DFT results

| Formula | Space group | Case | Method | Remark | Result | experiment |
|---|---|---|---|---|---|---|
| SnSSe | P3m1 | on the lattice of GeSSe | optB88-vdW | - | shear modulus (Hill average) 29.40 GPa; Young's modulus (Hill average) 77.25 GPa; elastic constant C11 173.2 GPa; elastic constant C12 60.33 GPa; elastic constant C13 35.61 GPa | - |
| Ge₃N₄ | I-43d | - | PBEsol | - | shear modulus (Hill average) 100.7 GPa; Young's modulus (Hill average) 256.7 GPa; elastic constant C11 263.4 GPa; elastic constant C12 153.2 GPa; elastic constant C44 150.6 GPa | Ge3N4 (Fd-3m): shear modulus 188 GPa (laser ultrasonics) |
| SnSi4C5 | P3m1 | - | MACE-MPA-0+D3(BJ) (machine-learned potential) | - | shear modulus (Hill average) 124.4 GPa; Young's modulus (Hill average) 308.3 GPa; elastic constant C11 394.1 GPa; elastic constant C12 114.0 GPa; elastic constant C13 80.31 GPa; elastic constant C33 433.4 GPa | - |
| fcc Ti | - | - | GFN1-xTB (tight binding) | - | shear modulus (Hill average) 60.69 GPa; Young's modulus (Hill average) 160.7 GPa; elastic constant C11 220.2 GPa; elastic constant C12 117.5 GPa; elastic constant C44 67.84 GPa; Poisson's ratio (Hill average) 0.324 | Ti (P63/mmc): shear modulus 43.4 GPa (single crystal, Hill average of measured single-crystal constants), Young's modulus 103 GPa (298 K, wire), Poisson's ratio 0.321 (293 K) |
| Ga₃PAsSb | Imm2 | - | PET-OMat-S (machine-learned potential) | - | shear modulus (Hill average) 35.12 GPa; Young's modulus (Hill average) 87.40 GPa; Poisson's ratio (Hill average) 0.244; Vickers hardness (empirical estimate) 5.303 GPa; longitudinal speed of sound in a polycrystal 4.611 km/s; transverse speed of sound in a polycrystal 2.682 km/s | - |
| zinc-blende Si₀.₅Ge₀.₅ | - | - | MACE-MPA-0 (machine-learned potential) | - | shear modulus (Hill average) 42.90 GPa; Young's modulus (Hill average) 108.2 GPa; energy relative to the P3m1 structure 7.37 meV/atom | - |
| GeSi2 | I-4m2 | - | GFN1-xTB (tight binding) | - | shear modulus (Hill average) 41.50 GPa; Young's modulus (Hill average) 106.2 GPa; elastic constant C11 141.3 GPa; elastic constant C12 39.25 GPa; elastic constant C13 59.87 GPa; elastic constant C33 120.3 GPa | - |
| Gd₃LaO₆ | Pm | - | PBE | - | shear modulus (Hill average) 37.00 GPa; Young's modulus (Hill average) 100.9 GPa; largest spin moment on one atom 6.780 μB | - |
| CoFe₅Mn₂B₄ | Pm | - | PET-OMat-S (machine-learned potential) | - | shear modulus (Hill average) 125.0 GPa; Young's modulus (Hill average) 297.3 GPa; Poisson's ratio (Hill average) 0.190; longitudinal speed of sound in a polycrystal 6.559 km/s; transverse speed of sound in a polycrystal 4.060 km/s; elastic Debye temperature 641.6 K | - |
| ordered Ge₁.₅Sn₁.₅N₄ | P-6 | - | MACE-MPA-0 (machine-learned potential) | - | shear modulus (Hill average) 47.37 GPa; Young's modulus (Hill average) 125.7 GPa; elastic constant C11 182.7 GPa; elastic constant C12 94.95 GPa; elastic constant C13 72.01 GPa; elastic constant C33 247.5 GPa | - |
| PbGeSi₁₄ | P-42m | - | PBE | - | shear modulus (Hill average) 54.15 GPa; Young's modulus (Hill average) 132.3 GPa; elastic constant C11 133.5 GPa; elastic constant C12 51.59 GPa; elastic constant C13 51.64 GPa; elastic constant C33 136.0 GPa | - |
| CrMoW₂N₄ | Cm | - | PET-OMat-S (machine-learned potential) | - | shear modulus (Hill average) 210.2 GPa; Young's modulus (Hill average) 523.2 GPa; Poisson's ratio (Hill average) 0.244; longitudinal speed of sound in a polycrystal 7.129 km/s; transverse speed of sound in a polycrystal 4.146 km/s; elastic Debye temperature 642.1 K | - |
| In₃P₂As | P3m1 | - | PET-OMAD-S (machine-learned potential) | - | shear modulus (Hill average) 28.63 GPa; Young's modulus (Hill average) 74.28 GPa; elastic constant C11 106.7 GPa; elastic constant C12 42.48 GPa; elastic constant C13 34.75 GPa; elastic constant C33 112.7 GPa | - |
| Hf2SnSiO8 | Pmmm | - | SevenNet-0 (machine-learned potential) | - | shear modulus (Hill average) 93.41 GPa; Young's modulus (Hill average) 245.9 GPa; Poisson's ratio (Hill average) 0.317; longitudinal speed of sound in a polycrystal 6.776 km/s; transverse speed of sound in a polycrystal 3.511 km/s; elastic Debye temperature 517.8 K | - |
| WCrCuS₄ | P2/m | - | MACE-MPA-0 (machine-learned potential) | - | shear modulus (Hill average) 15.24 GPa; Young's modulus (Hill average) 41.33 GPa | - |
| TiSiC₂ | R3m | - | PET-MAD-S 1.6+D3(BJ) (machine-learned potential) | - | shear modulus (Hill average) 100.9 GPa; Young's modulus (Hill average) 256.8 GPa; elastic constant C11 373.2 GPa; elastic constant C12 99.76 GPa; elastic constant C13 92.63 GPa; elastic constant C33 375.7 GPa | - |
| SnK₄S₄ | P-43m | - | PET-MAD-S 1.6 (machine-learned potential) | - | shear modulus (Hill average) 11.13 GPa; Young's modulus (Hill average) 28.10 GPa; elastic constant C11 39.55 GPa; elastic constant C12 9.79 GPa; elastic constant C44 9.15 GPa | - |
| WZ AlAs | - | - | PET-OMAD-S (machine-learned potential) | - | shear modulus (Hill average) 35.32 GPa; Young's modulus (Hill average) 90.76 GPa; elastic constant C11 121.8 GPa; elastic constant C12 52.88 GPa; elastic constant C13 35.53 GPa; elastic constant C33 141.2 GPa | AlAs (F-43m): shear modulus 44 GPa, Young's modulus 116 GPa |
| HfSnS4 | P-3m1 | on the lattice of HfSnSe4 | PBE+D3(BJ) | - | shear modulus (Hill average) 15.85 GPa; Young's modulus (Hill average) 35.69 GPa; elastic constant C11 98.20 GPa; elastic constant C12 14.80 GPa; elastic constant C13 -1.13 GPa | - |
| Li2CoTiO4 | P1 | P1 order | MACE-MPA-0 (machine-learned potential) | not the ground state | shear modulus (Hill average) 59.28 GPa; Young's modulus (Hill average) 151.1 GPa; highest zone-centre vibration of the computed cell 651.6 cm⁻¹; energy relative to the C2/m order 4.065 meV/atom | - |
| NbCrN₂ | P4/mmm | - | MACE-MPA-0 (machine-learned potential) | - | shear modulus (Hill average) 56.04 GPa; Young's modulus (Hill average) 155.3 GPa; elastic constant C11 306.5 GPa; elastic constant C12 263.3 GPa; elastic constant C13 113.5 GPa; elastic constant C33 452.8 GPa | - |
| Al₆N₅P | P3m1 | - | PET-MAD-S 1.6 (machine-learned potential) | - | shear modulus (Hill average) 90.89 GPa; Young's modulus (Hill average) 230.0 GPa; elastic constant C11 274.9 GPa; elastic constant C12 103.6 GPa; elastic constant C13 97.25 GPa; elastic constant C33 328.1 GPa | - |
| Al₂GaInSe₆ | Pm | - | MACE-MPA-0 (machine-learned potential) | - | shear modulus (Hill average) 15.31 GPa; Young's modulus (Hill average) 37.82 GPa; Poisson's ratio (Hill average) 0.235; longitudinal speed of sound in a polycrystal 3.216 km/s; transverse speed of sound in a polycrystal 1.893 km/s; elastic Debye temperature 206.5 K | - |
| Co₃Cu | Cmmm | - | MACE-MPA-0 (machine-learned potential) | - | shear modulus (Hill average) 91.00 GPa; Young's modulus (Hill average) 236.5 GPa; Poisson's ratio (Hill average) 0.300; longitudinal speed of sound in a polycrystal 5.968 km/s; transverse speed of sound in a polycrystal 3.192 km/s; elastic Debye temperature 474.8 K | - |